CdAlS2F [P4/mmm, #123], on the lattice of PbAlS2F / PET-MAD-S 1.6 (machine-learned potential) / shear modulus (Hill average): 40.12 GPa / Young's modulus (Hill average): 100.0 GPa / elastic constant C11: 116.7 GPa / elastic constant C12: 77.43 GPa / elastic constant C13: 11.08 GPa / elastic constant C33: 160.9 GPa
LiLaRu2O6 [P4/mmm, #123] / SevenNet-l3i5 (machine-learned potential) / shear modulus (Hill average): 30.40 GPa / Young's modulus (Hill average): 86.02 GPa / elastic constant C11: 255.7 GPa / elastic constant C12: 100.2 GPa / elastic constant C13: 142.4 GPa / elastic constant C33: 231.6 GPa
Ti4AlN5 [R-3m, #166] / SevenNet-l3i5 (machine-learned potential) / shear modulus (Hill average): 142.6 GPa / Young's modulus (Hill average): 366.4 GPa / elastic constant C11: 471.5 GPa / elastic constant C12: 191.5 GPa / elastic constant C13: 184.8 GPa / elastic constant C33: 495.0 GPa
Ba2TiTe4 [I4/mmm] / MACE-MPA-0 (machine-learned potential) / shear modulus (Hill average): 15.50 GPa / Young's modulus (Hill average): 40.69 GPa / elastic constant C11: 60.14 GPa / elastic constant C12: 18.59 GPa / elastic constant C13: 24.83 GPa / elastic constant C33: 71.47 GPa
C40 TaSi2 [P6222, #180] / PET-OMAD-S (machine-learned potential) / shear modulus (Hill average): 127.2 GPa / Young's modulus (Hill average): 308.6 GPa / energy relative to the P6422 structure: -0.44 meV/atom / Poisson's ratio (Hill average): 0.213 / longitudinal speed of sound in a polycrystal: 6.167 km/s / transverse speed of sound in a polycrystal: 3.724 km/s [measured: shear modulus 151 GPa (295 K, resonant ultrasound spectroscopy), Young's modulus 337 GPa (293 K), Poisson's ratio 0.1892 (single crystal, resonant ultrasound spectroscopy)]
Al6PAs5 [P3m1, #156] / PET-OMat-S (machine-learned potential) / shear modulus (Hill average): 40.89 GPa / Young's modulus (Hill average): 102.6 GPa / elastic constant C11: 131.3 GPa / elastic constant C12: 43.00 GPa / elastic constant C13: 34.23 GPa / elastic constant C33: 140.7 GPa
TiMo2CrB4 [Amm2, #38] / PET-OMat-S (machine-learned potential) / shear modulus (Hill average): 188.9 GPa / Young's modulus (Hill average): 455.9 GPa
AuInCr4Se8 [F-43m, #216] / MACE-MPA-0 (machine-learned potential) / shear modulus (Hill average): 18.02 GPa / Young's modulus (Hill average): 49.52 GPa / elastic constant C11: 80.43 GPa / elastic constant C12: 57.73 GPa / elastic constant C44: 24.58 GPa
ScLaSi2O7 [C2, #5] / MACE-MPA-0 (machine-learned potential) / shear modulus (Hill average): 57.00 GPa / Young's modulus (Hill average): 149.6 GPa / Poisson's ratio (Hill average): 0.312 / longitudinal speed of sound in a polycrystal: 7.165 km/s / transverse speed of sound in a polycrystal: 3.743 km/s / elastic Debye temperature: 529.4 K
CdBeSSe [R3m, #160] / PET-OMat-S (machine-learned potential) / shear modulus (Hill average): 25.14 GPa / Young's modulus (Hill average): 65.75 GPa / elastic constant C11: 78.11 GPa / elastic constant C12: 40.02 GPa / elastic constant C13: 36.59 GPa / elastic constant C33: 145.3 GPa
Fe2CoNi2 [I4mm] / MACE-MPA-0 (machine-learned potential) / shear modulus (Hill average): 63.91 GPa / Young's modulus (Hill average): 170.0 GPa / elastic constant C11: 288.6 GPa / elastic constant C12: 53.19 GPa / elastic constant C13: 151.4 GPa / elastic constant C33: 213.2 GPa
YSc2N3 [Immm, #71] / PBEsol / shear modulus (Hill average): 145.7 GPa / Young's modulus (Hill average): 349.9 GPa / Poisson's ratio (Hill average): 0.201 / longitudinal speed of sound in a polycrystal: 8.822 km/s / transverse speed of sound in a polycrystal: 5.397 km/s / elastic Debye temperature: 770.2 K